Simulation summary

With r²SCAN, we obtain for Sr2ZrHfO6 (Amm2) (at 6 GPa) (remark: doubtful) a mh* (harmonic average over directions) of 1.311 m₀.

With WC, we obtain for hexagonal Ca3Ag3AsP2 (P-6, no. 174) (remark: doubtful: it includes the strain energy of another functional's geometry) a ΔEf of -0.81 eV per atom.

Calculations on cubic TiW (Pm-3m, no. 221) (+1.2% uniaxial strain along [111]) with EAM (force field) (remark: without LO-TO splitting) yield a top zone-centre optical mode of 254 cm⁻¹.

With MACE-MPA-0 (machine-learned potential), we obtain for rhombohedral InAl3PAs3 (R3m, no. 160) a volume per atom of 24.0 Å3/atom.

Calculations on D022 Pd3Ta with PBE (remark: without LO-TO splitting) yield a top zone-centre optical mode of 210 cm⁻¹.

Calculations on CuInO2 (R3m) (-0.75% uniaxial strain along [11-20]) with PET-OMAD-S (machine-learned potential) yield a strain energy Es of 0.090 meV/atom and a tension-positive uniaxial stress of -0.169 GPa.

Calculations on rhombohedral W3Fe (R-3m, no. 166) with r²SCAN (remark: doubtful: it includes the strain energy of another functional's geometry) yield a ΔEf of 0.18 eV per atom.

With SCAN, we obtain for Zr3TiO6Se2 (Pm) a calculated band-gap energy of 1.21 eV.

With rev-vdW-DF2, we obtain for monoclinic Sc2InAl2N5 (C2/m, no. 12) a ΔEf of -1.31 eV per atom.

With PBE+D3(BJ), we obtain for monoclinic WMo3S5Se3 (Cm, no. 8) (+2.4% biaxial strain in the (100) plane) a volume per atom of 18.9 Å3/atom.

With PBE+D3(BJ), we obtain for rhombohedral PbSnPBi (R3m, no. 160) (remark: without LO-TO splitting) a top zone-centre optical mode of 342 cm⁻¹.

With PBE+U, we obtain for TlPbV2F9 (C2/c) an a of 7.720 angstrom, a unit cell dimension b of 13.01 angstrom, a unit cell dimension c of 8.035 angstrom and a β (conventional cell) of 94.90 degrees.

Calculations on Rh2O3(II)-type In2O3 (+6.75% shear strain between [010] and [100]) with BLYP (remark: doubtful) yield a mh* (harmonic average over directions) of 2.833 m₀.

With PBEsol, we obtain for lambda-MnO2 a volume per atom of 10.7 Å3/atom. Experiment gives MnO2 (P42/mnm) a volume of 9.25 Å³/atom (diffraction).

With PBEsol, we obtain for Hg2SeTe (R3m) (+3% biaxial strain in the (10-10) plane, other dimensions held) a strain energy Es of 16.98 meV/atom and a half-trace of the in-plane stress tensor (compression negative) of 2.684 GPa.

Calculations on orthorhombic Pb3ZrTi2O9 (Pmm2, no. 25) with r2SCAN+rVV10 yield a ΔEf of -2.65 eV per atom.

Calculations on trigonal MgZn2O3 (P3m1, no. 156) (-3% biaxial strain in the (10-10) plane) with HSE06@PBE yield a calculated band-gap energy of 2.99 eV. In the lab, MgZn2O3 (alloy, P63mc) shows a band gap of 3.99 eV (film, optical transmission).

With MACE-MPA-0 (machine-learned potential), we obtain for monoclinic TaSbO5 (Pm, no. 6) (remark: doubtful) a volume per atom of 14.2 Å3/atom.

With PBE+D3(BJ), we obtain for trigonal Al4N3As (P3m1, no. 156) (on the lattice of Al4N3P) a calculated band-gap energy of 0.00 eV.

Calculations on WMoS2Te2 (P3m1) (at 2 GPa) with rev-vdW-DF2 yield a ΔV/V0 of -3.962 %.

Calculations on tetragonal YInN2 (I41/amd, no. 141) with PBE yield a conduction-band effective mass of 0.17 m₀.

Calculations on tetragonal SrNi2As2 (I4/mmm, no. 139) with RPBE yield a DOS near EF (about ±0.2 eV) of 0.672 states/eV per atom.

With PBE, we obtain for trigonal TaWMo2N4 (P3m1, no. 156) a DOS near EF (about ±0.2 eV) of 0.705 states/eV per atom.

With PBEsol, we obtain for tetragonal Pb2SnTiO6 (P4/mmm, no. 123) a calculated Eg^dir of 1.825 eV.

Calculations on hexagonal YFeO3 (P63/mmc, no. 194) (+1.5% biaxial strain in the (0001) plane) with PBEsol (remark: not the ground state) yield a DOS near EF (about ±0.2 eV) of 0.483 states/eV per atom, a spin polarisation near the Fermi level of 24.29 %, a maximum site-projected spin moment of 3.080 Bohr magnetons, a strain energy Es of 2.534 meV/atom and a half-trace of the in-plane stress tensor (compression negative) of 2.381 GPa.

Calculations on rhombohedral VNbCB (R3m, no. 160) (+3% uniaxial strain along [0001]) with PW91 yield a DOS near EF (about ±0.2 eV) of 0.501 states/eV per atom, an average electron speed at the Fermi level of 3.513 10⁵ m/s, a strain energy Es of 9.320 meV/atom and a tension-positive uniaxial stress of 9.588 GPa.

With PBEsol, we obtain for L12 Fe3Pt (remark: doubtful: the cells may be in different spin or electronic states, so their differences needn't come from the stated change) a direction-averaged ρλ of 6.229 10⁻¹⁶ Ω m².

With PBE, we obtain for tetragonal Zr2GeSiO8 (I-4, no. 82) (+3% biaxial strain in the (110) plane) a volume per atom of 10.8 Å3/atom.

With PET-OMat-S+D3(BJ) (machine-learned potential), we obtain for tetragonal YOCl (+3% biaxial strain in the (110) plane) a strain energy Es of 14.43 meV/atom and a half-trace of the in-plane stress tensor (compression negative) of 4.310 GPa.

Calculations on tetragonal CaSrHf2O6 (P4/mmm, no. 123) with HSE06@PBE yield a calculated band-gap energy of 5.58 eV.

Calculations on cubic RbBr (Pm-3m, no. 221) (-1% biaxial strain in the (001) plane) with PET-OMat-S+D3(BJ) (machine-learned potential) yield a strain energy Es of 0.892 meV/atom and a half-trace of the in-plane stress tensor (compression negative) of -0.418 GPa.

Calculations on InAl7N8 (P3m1) (on the lattice of GaAl7N8) with PBEsol yield a conduction-band effective mass of 0.55 m₀.